MACE-MPA-0 (machine-learned potential) predicts that CoPdSi4 (I41/amd) has a frequency of the lowest Γ-point optical mode (negative values denote imaginary frequencies) of 91.97 cm⁻¹.
WC gives a sheet of Sb2Te3 a calculated smallest direct gap of 0.776 eV.
PBEsol predicts that a two-dimensional structure of SnW3Se6Te2 has an average distance from each atom to its closest neighbor of 2.572 Å, a vertical distance between the top and bottom atoms of 3.651 Å, an a-axis length of 6.786 Å, a lattice parameter b of 12.37 Å and an average of the 6 shortest interatomic distances from the Sn site of 2.789 Å.
PBEsol gives C15 TaCo2 (remark: doubtful: it includes the strain energy of another functional's geometry) a ΔE_f of -0.25 eV atom⁻¹.
LDA predicts that In3GaP4 (Cm) (remark: doubtful: the gap is so narrow that the bands may be inverted) has a hole effective mass m_h* harmonically averaged over directions of 0.082 m₀.
revPBE+D3 predicts that MgZnO2 (Pmn21) (-1% uniaxial strain along [010]) (remark: without LO-TO splitting) has a top zone-centre optical mode of 535 cm⁻¹.
LDA gives orthorhombic lithium copper vanadate (-4.5% (010) biaxial strain) (remark: doubtful: the cell isn't fully relaxed) a calculated band gap of 0.00 eV. As measured, LiCuVO4 (Imma) has an optical gap of 2.15 eV (single crystal, along b, ellipsometry on cooling).
LDA gives Au3Ga (Pm-3m) (remark: without LO-TO splitting) a top zone-centre optical mode of 162 cm⁻¹.
r²SCAN gives wurtzite GaSb (P63mc) a calculated band gap of 0.38 eV. Experimentally, GaSb (P63mc) has a band gap of 0.84 eV (nanostructure, monochromated valence EELS onset).
PBEsol gives BAlNP (R3m) (+1% (0001) biaxial strain) a static ε_r of 10.0.
PBE gives Ru2CuAl (Pmn2_1) (+4.5% (001) biaxial strain) a calculated band gap of 0.00 eV.
PET-MAD-S 1.6 (machine-learned potential) predicts that PtNiAlAs (Pmn2_1) (-0.75% (001) biaxial strain) has an energy relative to the unstrained structure of 0.602 meV atom⁻¹ and a mean in-plane stress (negative in compression) of -0.876 GPa.
LDA gives SnBi (Fm-3m) a calculated band gap of 0.00 eV.
optB88-vdW gives AuBiH4 (Cmmm) (P = 1 GPa) an atomic volume of 13.1 Å^3/atom.
PBEsol gives Nd2ZnTiO6 (P4/mmm) (P = 15 GPa) (remark: doubtful: the cells may be in different spin or electronic states, so their differences needn't come from the stated change) a density of electronic states g(E) within roughly 0.2 eV on either side of the Fermi level of 0.610 states/eV per atom, a spin polarisation in the vicinity of the Fermi level of 92.86 % and a highest spin moment of any atom of 2.954 Bohr magnetons.
rVV10 gives MnZnCl2Br2 (C2/m) a frequency of the lowest Γ-point optical mode (negative values denote imaginary frequencies) of 59.30 cm⁻¹.
GLLB-SC predicts that K2PtC2 (P-3m1) (+3% strain along the [11-20] axis, no transverse cell relaxation) (remark: doubtful) has an electron effective mass of 0.35 m₀.
rigid-ion Morse (force field) predicts that Mg4Zn3O7 (R3m) (remark: without LO-TO splitting) has a top zone-centre optical mode of 722 cm⁻¹.
r²SCAN gives Fe7Co (P-6m2) (P = 4 GPa) a density of electronic states g(E) within roughly 0.2 eV on either side of the Fermi level of 1.202 states/eV per atom.
LDA gives Li2AuSn (F-43m) an atomic volume of 16.1 Å^3/atom. Measurements on it find a volume of 16.68 Å³/atom (diffraction).
PBEsol gives SnSi11 (Cm) (+1.5% (001) biaxial strain) an energy relative to the unstrained structure of 4.679 meV atom⁻¹ and a mean in-plane stress (negative in compression) of 2.336 GPa.
MACE-MPA-0 (machine-learned potential) predicts that TiAgAl (P3m1) (constrained to the TiCuAl lattice) has a G_H of 31.85 GPa, a Hill Young's modulus E_H of 89.90 GPa, a stiffness matrix element C11 of 217.6 GPa, a stiffness matrix element C12 of 133.3 GPa, a stiffness matrix element C13 of 128.0 GPa and a stiffness matrix element C33 of 326.6 GPa.
LAK predicts that 3C-SiC (F-43m) (remark: doubtful: it includes the strain energy of another functional's geometry) has a ΔE_f of -0.30 eV atom⁻¹. As measured, it has a formation enthalpy of -65.3 kJ/mol (cubic, beta, 298.15 K).
HSE06 gives a two-dimensional structure of VPO3 (remark: doubtful) a VBM depth below vacuum of 5.59 eV.
PET-OMAD-S (machine-learned potential) gives ReMoO6 (P6/mmm) a G_H of 108.8 GPa, a Hill Young's modulus E_H of 270.9 GPa, a stiffness matrix element C11 of 371.5 GPa, a stiffness matrix element C12 of 89.10 GPa, a stiffness matrix element C13 of 35.22 GPa and a stiffness matrix element C33 of 543.4 GPa.
rev-vdW-DF2 gives RuPdSn8 (I-4c2) an atomic volume of 23.7 Å^3/atom.
PBE gives Na2Si2O5 (Ccc2) (remark: doubtful) a hole effective mass m_h* harmonically averaged over directions of 3.967 m₀.
r²SCAN gives HfZr4O10 (R-3m) (at 5 GPa) an a-axis length of 3.572 Å, a unit-cell parameter c of 43.75 Å, a density of 7.247 g/cm^3, an average distance from each atom to its closest neighbor of 2.184 Å, a smallest first-neighbour distance of zirconium of 2.188 Å and a longest Zr bond length in the first coordination shell of 2.194 Å.
SevenNet-l3i5 (machine-learned potential) gives Sr2ZrTiO6 (P4mm) an atomic volume of 13.7 Å^3/atom.
SevenNet-0 (machine-learned potential) predicts that Sn2SiGeO8 (Cmmm) has a ΔE_f of -1.84 eV atom⁻¹.
SevenNet-l3i5 (machine-learned potential) predicts that CaLaAlO4 (I4mm) has an atomic volume of 12.3 Å^3/atom.
r²SCAN predicts that In2GaAlS5O (Cm) (-1.2% uniaxial strain along [010]) has a longest S bond length in the first coordination shell of 2.802 Å and an average lateral strain of 0.287 %.